Computed values

| Compound | Symmetry | System | experiment | Method | Remark | Magnetic moment [Bohr magnetons per atom] |
|---|---|---|---|---|---|---|
| MnFeBr4 | - | sheet, +4% uniaxial strain in its plane, at right angles to a shortest lattice vector | - | PBEsol | - | 1.50 |
| LaGdV2O6 | P4/mmm | - | - | r²SCAN | not the ground state; doubtful | 1.09 |
| VCo6Ge3Si3 | P6mm | - | - | PBE | - | 0.05 |
| FePO4 | Cmcm | -2% biaxial strain in the (001) plane | - | PBE | - | 0.81 |
| MnPt2Co9 | P-3m1 | - | - | r²SCAN | - | 1.75 |
| Ca2CoV2O8 | Cmce | - | - | PBE+U | - | 0.00 |
| Co3Ag3Sn2 | R3m | - | - | WC | - | 0.48 |
| PbRuO3Te | Amm2 | - | - | PBE | - | 0.15 |
| YFe3 | R-3m | +2% biaxial strain in the (0001) plane | unstrained YFe3 (R-3m): saturation moment per atom 1.33 μB (2 K, SQUID magnetometry) | PBEsol | - | 1.27 |
| ordered MnP0.5As0.5 | Pmc21 | +1.5% biaxial strain in the (001) plane | - | LAK | - | 1.24 |
| FeNi2Ge | P4/mmm | +2% biaxial strain in the (001) plane | - | r²SCAN | not the ground state | 0.90 |
| ZrTaCoSi2 | I-4m2 | - | - | PBEsol | - | 0.32 |
| Mg3FeAl9Si5 | P-62m | - | - | PBE | - | 0.00 |
| Co2RuAl | Fm-3m | on the lattice of Co2FeAl | - | LAK | - | 1.19 |
| FeRhNiAl | Pmmm | - | - | r²SCAN | - | 1.00 |
| GdEu2VC7 | Cmcm | - | - | PBE+U | - | 1.79 |